Computed values

1. LuTi gate electrode on amorphous HfO2: DFT (r2SCAN) (remark: a learned potential made the glass) work function of the metal surface exposed by separating the interface 3.12 eV, unrelaxed W_sep 4.28 J m-2
2. GaN covered by amorphous AlDyO3: r2SCAN with hybrid band edges (remark: a learned potential made the glass; 4f levels left out) valence band offset (barrier for holes) 1.42 eV
3. P63/mmc Nb4AlC3(0001) on Cmcm InPO4(112): r2SCAN+rVV10 with HSE06 band edges (remark: this method failed a lab check: a barrier's change between two metals on one substrate) φBn 0.560 eV, φBp 3.97 eV
4. ZnMg2O3 in Immm: DFT (r2SCAN) density 4.77 g cm⁻³, decomposition energy (negative if stable) 30 meV atom⁻¹, cohesive energy per atom 4.73 eV atom⁻¹
5. hexagonal La(0001)/hexagonal MoS2(0001) interface: r2SCAN+rVV10 shortest interatomic distance across the interface 2.90 angstrom, dipole potential step across the interface -1.40 eV
6. CdTa gate electrode on amorphous SiO2: r2SCAN with HSE06 band edges (remark: a learned potential made the glass; doubtful) φBp 5.56 eV
7. Ni3S2(10-11)/CaP(10-10) interface: r2SCAN+rVV10 (remark: this method failed a lab check: work of separation) ideal work of separation 1.58 J m-2
8. P-3m1 Ba3MgNb2O9(0001) on Pn-3m Cu2O(111): r2SCAN+rVV10 with HSE06 band edges VBM of Ba3MgNb2O9 relative to Cu2O -1.82 eV, CBM of Ba3MgNb2O9 relative to Cu2O 0.484 eV
9. CrSb(10-10)/TlBr(100): r2SCAN+rVV10 with HSE06 band edges (remark: this method failed a lab check: a barrier's change between two metals on one substrate) φBn 0.929 eV, φBp 0.921 eV
10. V(110)/Sr4P2O(001) interface, coincidence cell 2: r2SCAN+rVV10 shortest interatomic distance across the interface 2.60 angstrom, dipole potential step across the interface 3.21 eV
11. CaTiO3(001)/CuGaS2(110) interface, coincidence cell 2: r2SCAN+rVV10 ideal work of separation 1.03 J m-2, shortest interatomic distance across the interface 1.89 angstrom, dipole potential step across the interface -1.35 eV
12. GaN covered by amorphous Hf0.8Ba0.2O1.8: DFT (r2SCAN) (remark: a learned potential made the glass) gate insulator density ρ_ins 7.85 g cm⁻³, high-frequency dielectric constant of the insulator 3.74
13. ScPt3(100)/RbF(100) interface, coincidence cell 2: r2SCAN+rVV10 (remark: this method failed a lab check: work of separation) ideal work of separation 0.518 J m-2
14. Sr2Nb2O7(010) covered by CuAlSe2(110): r2SCAN+rVV10 with HSE06 band edges VBM of CuAlSe2 relative to Sr2Nb2O7 3.21 eV, CBM of CuAlSe2 relative to Sr2Nb2O7 1.46 eV
15. Au(111)/Ge(111), coincidence cell 3: r2SCAN+rVV10 with HSE06 band edges (remark: this method failed a lab check: a barrier's change between two metals on one substrate) φBn 0.774 eV, φBp -0.103 eV; vs lab value: Au on Ge: Schottky barrier for electrons 0.59 eV (300 K, n-type), Schottky barrier for holes 0.07 eV (interface Fermi level relative to valence-band maximum)
16. Zr(0001)/Ba2ZnO3(010) interface: r2SCAN+rVV10 (remark: this method failed a lab check: work of separation) ideal work of separation 1.15 J m-2
17. Fm-3m Ca(111) on R-3m RbSmS2(10-14): r2SCAN+rVV10 shortest interatomic distance across the interface 2.76 angstrom, dipole potential step across the interface 0.889 eV
18. P4/nmm NaMgAs(001) on P42/nmc HfO2(001): r2SCAN+rVV10 ideal work of separation 0.582 J m-2, shortest interatomic distance across the interface 2.23 angstrom, dipole potential step across the interface -1.32 eV
19. VP(10-10)/Ru(10-11) interface, coincidence cell 3: r2SCAN+rVV10 ideal work of separation 4.35 J m-2, shortest interatomic distance across the interface 2.17 angstrom, contact potential across the interface -0.114 eV
20. Ti5Si3 on top of Ge(110): r2SCAN with HSE06 band edges φBn 0.628 eV, φBp 0.0246 eV
21. P-3c1 Mg4Nb2O9(0001) on F-43m InAs(111)A: r2SCAN+rVV10 with HSE06 band edges VBM of Mg4Nb2O9 relative to InAs -3.61 eV, CBM of Mg4Nb2O9 relative to InAs 1.34 eV
22. Pm-3m LaZn(100) on I41/amd Mo2N(001): r2SCAN+rVV10 ideal work of separation 3.21 J m-2, shortest interatomic distance across the interface 2.20 angstrom, contact potential across the interface 0.360 eV
23. K on top of Ge(001): DFT (r2SCAN) energy per unit interface area -0.107 J m-2
24. P21/c NdS2(100) on Pnma Sb2Se3(100): r2SCAN+rVV10 with HSE06 band edges (remark: 4f levels left out) VBM of NdS2 relative to Sb2Se3 -0.183 eV, CBM of NdS2 relative to Sb2Se3 -0.508 eV
25. VNi3(112)/TaNi3(001) interface: r2SCAN+rVV10 ideal work of separation 5.20 J m-2, shortest interatomic distance across the interface 2.38 angstrom, contact potential across the interface 0.255 eV
26. Pt(100)/CeO2(111): r2SCAN+rVV10 with HSE06 band edges (remark: this method failed a lab check: a barrier's change between two metals on one substrate) φBn 0.785 eV, φBp 2.69 eV
27. Pd on top of Ge(001): DFT (r2SCAN) energy per unit interface area -2.53 J m-2
28. Ag(111)/ScRh3(111) interface: r2SCAN+rVV10 ideal work of separation 2.98 J m-2, shortest interatomic distance across the interface 2.81 angstrom, contact potential across the interface 0.389 eV
29. TaSb2(10-1)/Rb2O(100) interface: r2SCAN+rVV10 shortest interatomic distance across the interface 3.56 angstrom, dipole potential step across the interface 3.30 eV
30. D03 Fe3Ge: DFT (r2SCAN) maximum magnetic moment on an individual atom 2.71 Bohr magnetons, volume magnetization μ0M 1.758 T, unsigned degree of spin polarisation at EF 47 %, ferromagnetic stabilization energy relative to the lowest competing magnetic order 96 meV per magnetic atom; vs lab value: saturation moment per atom 1.323 μB (saturation magnetisation); Fe3Ge (Pm-3m): ordered moment 2.2 μB (for Fe, by magnetisation measurements)
31. PbS(110)/cubic CsPbBr3(110) interface, coincidence cell 2: r2SCAN+rVV10 ideal work of separation 0.406 J m-2, shortest interatomic distance across the interface 2.86 angstrom, dipole potential step across the interface -0.867 eV
32. Cu2InGaTe4 in I-4: DFT (r2SCAN) electronic part of the relative permittivity at the r²SCAN level 11.73